* Hg3ZnS4 (space group P-43m): GW (G0W0 from HSE06) calculated largest gap near E<sub>F</sub> 0.874 eV, calculated energy separation between the highest filled and lowest empty states 0.874 eV
* CaRu2P2 (space group I4/mmm), neutral Ca vacancy, 25-atom cell: HSE06 hybrid DFT DOS near E<sub>F</sub> (about ±0.4 eV) 0.270 states/eV per atom
* tetragonal Ag<sub>4</sub>Te<sub>4</sub>Ti (space group I-42m, #121): PET-OMat-S (machine-learned potential) Voigt–Reuss–Hill shear modulus 12.48 GPa, Hill Young's modulus E<sub>H</sub> 33.36 GPa, elastic stiffness c11 47.77 GPa, elastic stiffness c12 26.02 GPa, elastic stiffness c13 27.95 GPa, elastic stiffness c33 47.23 GPa
* rhombohedral AsBi<sub>3</sub>Sc<sub>8</sub>Te<sub>4</sub> (space group R-3m, #166): r2SCAN meta-GGA a-axis lattice constant 8.334 Å, lattice parameter c 20.39 Å
* HfTaNbC3 (space group P3m1), Si substituting for C (site 5 of 6), 1 in 24: AM05 (remark: doubtful: it includes the strain energy of another functional's geometry) substitution energy 2.33 eV
* tetragonal Ge<sub>2</sub>SiSn (space group P-4m2, #115), B<sub>Si</sub> (site 2 of 2), 1 out of 6: r2SCAN meta-GGA substitution energy 1.18 eV
* ilmenite-type ZnTiO3 (space group R-3), As substituting for Zn, 1 in 8: vdW-DF-cx (remark: doubtful: it includes the strain energy of another functional's geometry) substitution energy 3.66 eV
* tetragonal Ag<sub>2</sub>Au<sub>2</sub>Sr(100) (space group I4/mmm, #139), 4.1 Å slab: HSE06 hybrid DFT (remark: doubtful: it includes the strain energy of another functional's geometry) surface energy σ 0.78 J/m^2
* CrIr4 (space group I4/m), (001) surface, 5.7 Å film: r2SCAN meta-GGA calculated bandgap energy 0.00 eV
* monoclinic Al<sub>2</sub>CuGaHf<sub>3</sub>Rh<sub>2</sub> (space group Cm, #8), neutral V<sub>Rh</sub>, cell size N<sub>atoms</sub> = 27: r2SCAN meta-GGA DOS near E<sub>F</sub> (about ±0.4 eV) 0.330 states/eV per atom
* Al2 B1 In1 P4 (space group Amm2, orthorhombic), substitutional Zn on the B site, sublattice concentration 1/4: r2SCAN meta-GGA substitution energy -1.49 eV
* InSn3Se4 (space group P4/mmm), (110) surface, 14.8 Å film: r2SCAN meta-GGA surface energy σ 0.22 J/m^2
* alpha-SnO (space group P4/nmm), sheet, 3 layers: r2SCAN+D3(BJ) calculated smallest direct gap 2.236 eV; vs experiment: bulk SnO (P4/nmm): smallest direct gap 2.5 eV
* wurtzite magnesium telluride: mBJ calculated largest gap near E<sub>F</sub> 3.534 eV, calculated energy separation between the highest filled and lowest empty states 3.534 eV; vs experiment: band gap 3.49 eV (β, wurtzite, direct)
* rhombohedral LaPSY (space group R3m, #160): DFT-LDA DOS near E<sub>F</sub> (about ±0.4 eV) 0.366 states/eV per atom
* cubic H<sub>6</sub>LiNa<sub>2</sub>Rh(110) (space group Fm-3m, #225), 7.6 Å slab: HSEsol calculated bandgap energy 3.77 eV
* Pt3AuZn2 (space group P4/mmm): DFT (PBEsol) lowest optical-branch frequency at the BZ center (negative for an imaginary mode) 57.36 1/cm
* rhombohedral CuO<sub>2</sub>Sc, Gd<sub>Sc</sub>, 1 out of 7: HSE06 hybrid DFT (remark: doubtful: the k-points may have missed a band edge, or a crossing of bands) calculated largest gap near E<sub>F</sub> 3.642 eV, calculated energy separation between the highest filled and lowest empty states 3.642 eV; vs experiment: undoped CuO2Sc (3-layer polytype, R-3m): optical gap 3.88 eV (powder, UV-vis absorption spectra)
* rhombohedral Ge<sub>3</sub>SnTe<sub>4</sub> (space group R3m, #160), neutral Ge<sub>Sn</sub>, 32-atom supercell, elemental reference states: r2SCAN+rVV10+SOC (remark: doubtful: it includes the strain energy of another functional's geometry) E<sub>f</sub> 0.40 eV
* orthorhombic HfSbTe(100) (space group Immm, #71), 7.7 Å slab: HSE06 hybrid DFT (remark: doubtful: it includes the strain energy of another functional's geometry) surface energy σ 1.12 J/m^2
* TaW2MoN4 (space group P-6m2): HSE06 hybrid DFT DOS near E<sub>F</sub> (about ±0.2 eV) 0.289 states/eV per atom
* phenacite-type zinc germanate: rigid-ion Morse (force field) volume 13.2 A^3/atom; vs experiment: volume 13.41 Å³/atom (diffraction)
* orthorhombic cesium octahydrotriborate (space group Cmcm, #63), Si<sub>B</sub> (5-fold site), 1 out of 18: DFT-LDA calculated largest gap near E<sub>F</sub> 3.131 eV, calculated energy separation between the highest filled and lowest empty states 0.381 eV
* Fe3O4 (space group I41/amd), Si substituting for Fe (4-fold site), 1 in 12: r2SCAN meta-GGA a-axis lattice constant 5.922 Å, lattice parameter c 8.415 Å, mean distance between the dopant and its 4 nearest neighbours 1.660 Å, ΔV<sub>atom</sub>/V<sub>atom</sub> -2.124 %